First-principles data

As measured, SbVO4 (P42/mnm) has a density of 5980 kg/m³.
Task: estimate the DFT (r2SCAN) result for SbVO<sub>4</sub> in I4<sub>1</sub>/amd.
Answer: mass per unit volume 4.854 g/cm3, mean nearest-neighbor separation 1.814 Å, unit cell dimension a 7.128 Å, lattice constant c 6.375 Å and average Sb-site bond length (8 nearest neighbors) 2.383 Å

Q: What does DFT (r2SCAN) give for TiSi<sub>5</sub>Mo<sub>2</sub>Ru<sub>4</sub> in I4/mmm?
A: The mass per unit volume is 8.271 g/cm3, the mean nearest-neighbor separation is 2.546 Å, the unit cell dimension a is 4.176 Å, the lattice constant c is 18.07 Å, the average distance from Ti to its 8 nearest neighbors is 2.588 Å and the average distance from Si to its 8 nearest neighbors is 2.572 Å.

Task: estimate the DFT (r2SCAN) result for Fr<sub>2</sub>Tl<sub>3</sub>InCl<sub>6</sub> in Amm2 (remark: doubtful: the cells may differ in a second way, such as a distortion that only some of them made, so their differences needn't come from the stated change).
Answer: mass per unit volume 5.072 g/cm3, mean nearest-neighbor separation 3.060 Å, unit cell dimension a 6.568 Å, lattice parameter b 6.704 Å, lattice constant c 20.62 Å and average distance from Tl to its 6 nearest neighbors 3.305 Å

Task: estimate the DFT (r2SCAN) result for ordered Mg<sub>0.25</sub>Zn<sub>0.75</sub>Se in P-43m.
Answer: mass per unit volume 4.721 g/cm3, mean nearest-neighbor separation 2.474 Å, unit cell dimension a 5.735 Å and average Mg-site bond length (4 nearest neighbors) 2.543 Å

Task: estimate the DFT (r2SCAN) result for Ti<sub>4</sub>Pt<sub>4</sub>PbSi<sub>3</sub> in I-42m.
Answer: mass per unit volume 9.843 g/cm3, mean nearest-neighbor separation 2.528 Å, unit cell dimension a 5.971 Å, lattice constant c 11.95 Å and average Pb-site bond length (4 nearest neighbors) 2.722 Å

Q: What does DFT (r2SCAN) give for ZrScAg8 in P4/m?
A: The mass per unit volume is 9.311 g/cm3, the mean nearest-neighbor separation is 2.912 Å, the unit cell dimension a is 6.624 Å, the lattice constant c is 4.061 Å, the average distance from Zr to its 12 nearest neighbors is 2.937 Å and the average distance from Sc to its 12 nearest neighbors is 2.926 Å.

Task: estimate the DFT (r2SCAN) result for YWO<sub>4</sub> in Cmmm.
Answer: mass per unit volume 7.152 g/cm3, mean nearest-neighbor separation 2.003 Å, unit cell dimension a 6.803 Å, lattice parameter b 6.945 Å, lattice constant c 3.310 Å and average Y-site bond length (6 nearest neighbors) 2.247 Å

In experiments on ZnSe (sphalerite, F-43m), the density is 5.264 g/cm³.
Q: What does DFT (r2SCAN) give for ZnSe in P42/mnm?
A: The mass per unit volume is 5.014 g/cm3, the mean nearest-neighbor separation is 2.428 Å, the unit cell dimension a is 6.889 Å, the lattice constant c is 4.029 Å and the average Se-site bond length (4 nearest neighbors) is 2.458 Å.

Experimentally, RbMoF6 (R-3) has a = 7.63 Å (powder X-ray diffraction).
Task: estimate the DFT (r2SCAN) result for RbMoF6 in R-3.
Answer: mass per unit volume 3.841 g/cm3, mean nearest-neighbor separation 2.020 Å, unit cell dimension a 7.631 Å, lattice constant c 7.597 Å and average Mo-site bond length (6 nearest neighbors) 1.888 Å

Task: estimate the DFT (r2SCAN) result for Mg<sub>2</sub>As<sub>2</sub>S<sub>4</sub>BrCl in Cm.
Answer: mass per unit volume 3.286 g/cm3, mean nearest-neighbor separation 2.392 Å, unit cell dimension a 12.67 Å, lattice parameter b 3.643 Å, lattice constant c 9.677 Å and lattice parameter β (conventional cell) 90.38 deg

Q: What does DFT (r2SCAN) give for TlLaSTe in R3m?
A: The mass per unit volume is 6.190 g/cm3, the mean nearest-neighbor separation is 3.094 Å, the unit cell dimension a is 4.470 Å, the lattice constant c is 23.39 Å and the average Tl-site bond length (6 nearest neighbors) is 3.428 Å.

Task: estimate the DFT (r2SCAN) result for ScRhCuSi<sub>2</sub> in I-4m2.
Answer: mass per unit volume 5.944 g/cm3, mean nearest-neighbor separation 2.452 Å, unit cell dimension a 3.864 Å, lattice constant c 10.01 Å and average Sc-site bond length (16 nearest neighbors) 3.062 Å

Task: estimate the hybrid DFT (HSE06) result for MgSnAs<sub>2</sub> in Pna2<sub>1</sub>.
Answer: mass per unit volume 4.388 g/cm3, mean nearest-neighbor separation 2.607 Å, unit cell dimension a 7.371 Å, lattice parameter b 8.599 Å, lattice constant c 6.995 Å and average Sn-site bond length (4 nearest neighbors) 2.613 Å

Task: estimate the DFT (r2SCAN) result for Pb7SnSe8 in Fm-3m.
Answer: mass per unit volume 7.819 g/cm3, mean nearest-neighbor separation 3.068 Å, unit cell dimension a 12.32 Å and average Se-site bond length (6 nearest neighbors) 3.080 Å

Q: What does DFT (r2SCAN) give for MnRh<sub>2</sub>Ga in Fm-3m (+1.5% uniaxial strain parallel to [001])?
A: The mass per unit volume is 10.01 g/cm3, the mean nearest-neighbor separation is 2.611 Å, the min. Mn–1NN distance is 2.611 Å, the maximum first-shell bond length around manganese is 2.611 Å and the avg. transverse strain ε<sub>T</sub> is -0.508 %.

Task: estimate the DFT (r2SCAN) result for PbHfO<sub>3</sub> (lead hafnate) in R-3.
Answer: mass per unit volume 8.268 g/cm3, mean nearest-neighbor separation 2.120 Å, unit cell dimension a 5.498 Å and average Pb-site bond length (6 nearest neighbors) 2.982 Å